Computed values

NaHg2GaO4 (space group I-42m) by TASK => conduction-band effective mass 0.21 mₑ
cubic Nb3Sn, Au substitutional on Nb, site fraction 1/24 by MACE-MPA-0 (machine-learned potential) => energy of substitution 0.7 eV
Zr3Ni2Si4 (space group C2/m) by SevenNet-l3i5 (machine-learned potential) => Voigt–Reuss–Hill shear modulus 63.71 GPa, Hill-averaged Young's modulus 168.6 GPa, ν (Hill average) 0.323, longitudinal wave speed c_L in a polycrystal 6.383 km/s, v_t (polycrystal) 3.265 km/s, Θ_D (elastic) 436.4 K
PdPt2NiGe2 (space group P3m1), Au substitutional on Pt (next to 4 Ge, 3 Pd and 3 Pt), site fraction 1/12 by DFT (PBEsol) => energy of substitution 0.9 eV
HgTe (space group F-43m), Sn substitutional on Hg, site fraction 1/16 by HSE06 hybrid DFT => calculated largest spacing between adjacent energy levels near the Fermi level 0.374 eV, calculated E_LUMO − E_HOMO 0.374 eV [expt.: undoped HgTe (F-43m): band gap = 0 eV (a semimetal, at an unstated temperature)]
Ba2SrAu6 (space group P-31m), neutral Ba vacancy, 27-atom cell by DFT (PBEsol) (remark: doubtful: the average over energy may be far from the value at the Fermi level itself, and can even change the other way) => density of states within about 0.4 eV of the Fermi energy 0.299 states/eV per atom
MoAl (space group P4/nmm), (100)-oriented surface, 6.4 Å thick by HSE06 hybrid DFT (remark: doubtful: it includes the strain energy of another functional's geometry) => γ_surf 2.8 J m-2
Ga4BP5 (space group R3m), neutral B vacancy, calculated in a cell of 40 atoms by TM (remark: doubtful: the moment doesn't fit the electron count, so bands are partly filled on this k-mesh) => net magnetic moment of the simulation cell (spin only) 0.556 μB, largest atomic spin magnetic moment 0.063 μB
MnFe2CoNi2 (space group P4/mmm), (110)-oriented surface, 3.4 Å thick by MEAM (force field) => γ_surf 2.0 J m-2
V2CoNi2Si4 (space group I4mm), (100)-oriented surface, 3.8 Å thick by r2SCAN meta-GGA => work function φ 4.6 eV
Mg2YCu2Ge2 (space group R-3m), Sb substitutional on Ge, site fraction 1/8 by DFT-LDA (remark: doubtful: it includes the strain energy of another functional's geometry) => energy of substitution 0.6 eV
wolframite-type ScNbO4 (space group P2/c), (110) surface, 3.7 Å film by HSE06 hybrid DFT => calculated minimum vertical band gap 5.008 eV [expt.: bulk ScNbO4 (monoclinic wolframite-type, P2/c): band gap = 4.8 eV (powder, UV-vis diffuse reflectance)]
Sc5AlN6 (space group Cmmm), neutral Sc vacancy (site 2 of 3), calculated in a cell of 24 atoms by r2SCAN meta-GGA (remark: doubtful: the moment doesn't fit the electron count, so bands are partly filled on this k-mesh) => calculated largest spacing between adjacent energy levels near the Fermi level 0.763 eV, calculated E_LUMO − E_HOMO 0.000 eV
CaPS3 (space group R-3), sheet, 1 layer by HSE06+BSE => lowest direct exciton binding energy 1.274 eV, energy of the lowest optically active exciton 3.079 eV
Rh3CuZn2 (space group Cmmm), (010)-oriented surface, 12.6 Å thick by HSE06 hybrid DFT => work function φ 4.9 eV
Cu2CdGeS2Te2 (space group C2) by r²SCAN+D3(BJ)-ATM => calculated largest spacing between adjacent energy levels near the Fermi level 0.451 eV, calculated E_LUMO − E_HOMO 0.451 eV
AgZn4 (space group I4/mmm), neutral Zn vacancy (next to 12 Zn), calculated in a cell of 25 atoms by r2SCAN meta-GGA => density of states within about 0.4 eV of the Fermi energy 0.256 states/eV per atom
SrAg2Zn (space group R3m) by r²SCAN+rVV10 => mean atomic volume 24 Å³/atom
ZrSn3S7Se (space group Pm), sheet, 2 layers by HSE06+D3 => calculated energy gap 1.2 eV
Ti3Mo3Al2 (space group R32) by TM (remark: doubtful: it includes the strain energy of another functional's geometry) => heat of formation -0.3 eV per atom
Be2CuGaTe4 (space group I-42m), In substitutional on Ga, site fraction 1/4 by r²SCAN+D3(BJ) (remark: doubtful: it includes the strain energy of another functional's geometry) => energy of substitution 0.1 eV
ordered Cd0.5Zn0.5S (space group Pmc21) by HISS => calculated energy gap 3.1 eV
Mg15Y (space group P-6m2), Li substitutional on Mg (site 5 of 5), site fraction 1/30 by r2SCAN meta-GGA => unit-cell parameter a 6.490 Å, lattice parameter c 10.27 Å, avg. dopant–NN distance (12 neighbors) 3.204 Å, change in average atomic volume -0.291 %
ordered In0.5Ga0.5S0.5Te0.5 (space group R3m), sheet, number of layers: 1 by DFT-LDA => harmonic average of the effective mass of holes over crystal directions 0.199 mₑ
ordered K0.5Na0.5BiTi2O6 (space group Amm2), Ge substitutional on Bi (site 2 of 2), site fraction 1/4 by HSE06 hybrid DFT => calculated largest spacing between adjacent energy levels near the Fermi level 1.873 eV, calculated E_LUMO − E_HOMO 1.873 eV, net magnetic moment of the simulation cell (spin only) 1 μB, largest atomic spin magnetic moment 0.362 μB
Li2Cu2TiS4 (space group I-42m), (001)-oriented surface, 22.5 Å thick by r²SCAN+rVV10 => E_vac − E_VBM 3.9 eV
ordered Mg0.4Hg0.2Zn0.4Te (space group Imm2), neutral Te vacancy (next to 2 Hg and 2 Zn), vs. pure elements, 30 atoms/cell by DFT-LDA (remark: doubtful: it includes the strain energy of another functional's geometry) => energy of formation 2.2 eV
AgBSe2 (space group I-42d), (110)-oriented surface, 10.0 Å thick by rev-vdW-DF2 => E_vac − E_VBM 5.6 eV
In4GaP5 (space group I-4m2), (100) surface, 8.2 Å film by HSE06 hybrid DFT => calculated minimum vertical band gap 1.977 eV [expt.: bulk Ga0.2In0.8P (alloy, F-43m): band gap = 1.54 eV (single crystal, 300 K, direct, absorption)]
CsBH4 (space group F-43m), (001) surface, 10.8 Å film by DFT (PBEsol) => γ_surf 0.1 J m-2
UGeTe (space group I4/mmm), (100)-oriented surface, 6.1 Å thick by MACE-MPA-0 (machine-learned potential) => γ_surf 1.0 J m-2
Sr2CdTeO6 (space group C2/m), (010)-oriented surface, 8.6 Å thick by r2SCAN meta-GGA => EA 4.4 eV